At the GGA-PBEsol level, hcp Mg (P63/mmc) shows an electronic density of states near the Fermi level (within about 0.2 eV) of 0.375 states/eV per atom, a Fermi velocity averaged over the Fermi surface of 10.37 10⁵ m/s, a GH of 20.22 GPa, a VRH-averaged elastic modulus E of 51.54 GPa, an elastic tensor component C11 of 67.14 GPa and an elastic tensor component C12 of 27.99 GPa. Experiment gives it a shear modulus of 17 GPa (approximate engineering value), a Young's modulus of 44 GPa (tensile), a C11 of 59.5 GPa (hexagonal, single crystal, 298 K) and a C12 of 25.94 GPa (hcp).
According to PET-OMAD-S (machine-learned potential), AuBe (Pm-3m, no. 221) (remark: without LO-TO splitting) has an ω_max(Γ) of 277 cm-1.
At the GGA-PBEsol level, CsICl2 (R-3m, no. 166) shows a me* of 0.86 m_0.
At the GGA-PBE level, rock-salt SrS (Fm-3m, no. 225) shows a volume per atom of 27.8 Å^3/atom. In experiments on SrS (Fm-3m), the volume is 27.14 Å³/atom (diffraction).
At the GGA-PBE level, InCs (Fd-3m, no. 227) shows a Fermi velocity averaged over the Fermi surface of 3.284 10⁵ m/s.
At the GGA-PBE level, VN (P-62m, no. 189) (at the lattice parameters of TaN) (remark: doubtful) shows an electronic density of states near the Fermi level (within about 0.2 eV) of 0.430 states/eV per atom.
At the SevenNet-l3i5 (machine-learned potential) level, ZnMg2O3 (P-3m1, no. 164) shows a formation enthalpy of -2.24 eV atom⁻¹.
According to PET-OMat-S (machine-learned potential), MoP (P-6m2, no. 187) ((10-10) biaxial strain, ε = +4.5%) (remark: without LO-TO splitting) has an ω_max(Γ) of 357 cm-1. As measured, unstrained MoP (P-6m2) has a highest zone-centre phonon of 409 cm⁻¹ (single crystal, Raman at room temperature).